Simulation summary

Calculations on MnFe2Ni3 (C2/m, No. 12) (biaxially strained by -1.5% in the (100) plane, cell otherwise fixed) with MEAM (force field) yield a total energy per atom referenced to zero strain of 6.565 meV atom⁻¹ and a half-trace of the in-plane stress tensor (compression negative) of -6.299 GPa.

Calculations on a sheet of HfZrSe10 (+0.5% biaxial strain in its plane) with DFT (LDA) yield an average nearest-neighbor distance of 2.535 Å, a thickness between the outermost atoms of 5.016 Å, a distance from hafnium to the closest atom in its first coordination shell of 2.678 Å and a first-shell Hf bond distance (max.) of 2.704 Å.

With DFT (r2SCAN), we obtain for RbAgO (I4/mmm) (-1.5% biaxial strain in the (001) plane) (remark: doubtful) an orientationally averaged effective hole mass (harmonic average) of 3.705 m₀.

Calculations on aluminium diboride (P6/mmm, No. 191) with WC (remark: without LO-TO splitting) yield a maximum zone-center phonon frequency (no LO-TO splitting) of 1002 1/cm. Measurements on it find a highest zone-centre phonon of 980 cm⁻¹ (hexagonal AlB2-type, Raman scattering).

With DFT (r2SCAN), we obtain for CsInMo2O8 (P-3m1, No. 164) (remark: doubtful) an orientationally averaged effective hole mass (harmonic average) of 3.403 m₀.

With HSE06@PBE, we obtain for AgAsS2 (R-3, No. 148) (under biaxial strain of +2% in the (0001) plane) a calculated minimum direct band gap of 2.117 eV. Experiment gives unstrained AgAsS2 (phase not stated) a smallest direct gap of 2.14 eV (293 K, photoconductivity spectral maximum).

Calculations on ordered Si0.1875Ge0.8125 (P3m1, No. 156) with r2SCAN+SOC (remark: doubtful: it includes the strain energy of another functional's geometry) yield an E_f of 0.02 eV per atom.

With HSE06@PBE, we obtain for silicon(IV) selenide (C2, No. 5) (under biaxial strain of +2% in the (001) plane) a calculated bandgap of 2.21 eV. As measured, unstrained SiSe2 (phase not stated) has a band gap of 2.4 eV.

With PBE0@PBE, we obtain for Mg3Zn4O7 (Cm, No. 8) (Cm site ordering, fraction of unlike pairs = 43%) a calculated minimum direct band gap of 4.045 eV.

With DFT (LDA), we obtain for MnFe (P4/mmm) (remark: doubtful) a density of electronic states g(E) within roughly 0.2 eV on either side of the Fermi level of 1.433 states/eV per atom and an average band velocity magnitude at EF of 3.330 10⁵ m/s.

Calculations on Ta3Mo (P4/mmm, No. 123) (under biaxial strain of -2.25% in the (001) plane) with EAM (force field) yield a volume per atom of 17.0 Å³/atom.

Calculations on HfZrSiO6 (P3m1) with PBEsol+U (remark: doubtful) yield an orientationally averaged effective hole mass (harmonic average) of 1.347 m₀.

Calculations on ordered Cd0.5Zn0.5S (P-4m2, No. 115) (under uniaxial strain of -3% in the [100] direction) with DFT (PBE) yield a wavenumber of the lowest-lying optical phonon at the Brillouin zone centre (negative if imaginary) of 60.86 1/cm.

With DFT (PBEsol), we obtain for Pb2TiSnO6 (Pmm2) (+1% biaxial strain in the (100) plane) a volume per atom of 13.3 Å³/atom.

With DFT (r2SCAN), we obtain for ordered Ga0.5Al0.5P (P3m1, No. 156) (P3m1 site ordering, fraction of unlike pairs = 12%) a volume per atom of 20.6 Å³/atom.

Calculations on BaSnP2O8 (C2/m, No. 12) with DFT (PBEsol) yield a calculated minimum direct band gap of 4.005 eV. When it is measured, the optical gap is 3.65 eV (UV absorption edge, UV-Vis absorption).